Calculated properties

Pb3S4Te2Zn3 (P3m1)
functional: r2SCAN
calculated minimum direct energy gap: 0.867 eV

AlNiRu (Cmcm)
functional: PBEsol
cell volume per atom: 13 Å^3/atom

beta-tungsten, under uniaxial strain of +2% in the [111] direction
functional: PBEsol
remark: doubtful: the average over energy may be far from the value at the Fermi level itself, and can even change the other way
DOS within ~0.2 eV of EF: 0.370 states/eV per atom

Hf3Au5 (P4/mmm)
functional: PBEsol
ΔEf: -0.6 eV/atom

Al5Co6Ti (Cmmm)
functional: PBEsol
cell volume per atom: 11 Å^3/atom

Ba3Fe2RuSe9 (P-3m1)
functional: HSE06
remark: doubtful
cell volume per atom: 25 Å^3/atom

Ba2NiPtSb2 (P-6m2)
functional: rev-vdW-DF2
DOS within ~0.2 eV of EF: 0.927 states/eV per atom
spin polarisation near the Fermi level: -9.87 %
maximum spin magnetic moment on a single atom: 0.144 Bohr magnetons

ordered Cd0.6Zn0.4S0.2Te0.8 (Cm)
functional: OFR2
remark: doubtful: it includes the strain energy of another functional's geometry
ΔEf: -0.5 eV/atom

SSc6 (P-31m)
functional: PBEsol
cell volume per atom: 23 Å^3/atom

CSi4 (I41/amd)
functional: PET-MAD-S 1.6 (machine-learned potential)
bulk modulus B: 117 GPa

ordered In0.8Ga0.2As (I-4)
functional: HISS
cell volume per atom: 27 Å^3/atom

BaClO6Rh (P312)
functional: LAK
cell volume per atom: 14 Å^3/atom

GeO2 (Fm-3m)
functional: LDA
cell volume per atom: 9 Å^3/atom
measured: GeO2 (P42/mnm): volume = 9.26 Å³/atom (diffraction)

Bi4S7Sn (Cm)
functional: r2SCAN
direction-averaged hole mass mh (harmonic mean): 0.464 m₀

InSiTe3, nanosheet
functional: HSEsol
ionisation energy: 5.7 eV

HfTiIr2Co2Ga2 (P-4m2), on the lattice of HfMnIr2Co2Ga2
functional: r2SCAN
net spin moment: 0.3 μB per atom

MoPd (Pm-3m)
functional: r2SCAN
cell volume per atom: 16 Å^3/atom

L10 PdFe (P4/mmm)
functional: GAM
remark: not the ground state
cell volume per atom: 15 Å^3/atom

Ca2O8SnTi2 (C2/m), under uniaxial strain of +3% in the [001] direction
functional: LDA
remark: doubtful
electron effective mass m*: 2.05 m₀

HfS6Sn2 (C2/m)
functional: PET-OMat-S (machine-learned potential)
remark: doubtful: it includes the strain energy of another functional's geometry
ΔEf: -0.7 eV/atom

Ta5W3 (P4/mmm)
functional: TASK
calculated VBM–CBM gap: 0.0 eV

Ba2CaRuSe6 (I4/m), (001)-plane biaxial strain: +2.4%, cell clamped out of plane
functional: SevenNet-0 (machine-learned potential)
total energy per atom referenced to zero strain: 11.11 meV per atom
mean in-plane stress σ∥ (positive = tensile): 2.477 GPa

BeS3Se2Zn4 (I-4m2)
functional: PBEsol
Debye characteristic temperature from elastic data: 351.3 K

ordered Sn1.5Si1.5N4 (C2), under uniaxial strain of +1.5% in the [001] direction
functional: PET-OMat-S+D3(BJ) (machine-learned potential)
cell volume per atom: 12 Å^3/atom